Simulation summary

rock-salt CdO by DFT (r2SCAN) (remark: without LO-TO splitting) => highest-frequency Γ mode without LO–TO splitting 264 cm⁻¹; vs observed: highest zone-centre phonon = 262 cm⁻¹ (rocksalt, infrared measurements)
KLiZnO<sub>2</sub> (C2/m) by DFT (r2SCAN) (remark: without LO-TO splitting) => highest-frequency Γ mode without LO–TO splitting 603 cm⁻¹
ScPd (Pm-3m) by DFT (r2SCAN) (remark: without LO-TO splitting) => highest-frequency Γ mode without LO–TO splitting 161 cm⁻¹
CoTeO4 (P21/c) by r2SCAN+U (remark: without LO-TO splitting) => highest-frequency Γ mode without LO–TO splitting 754 cm⁻¹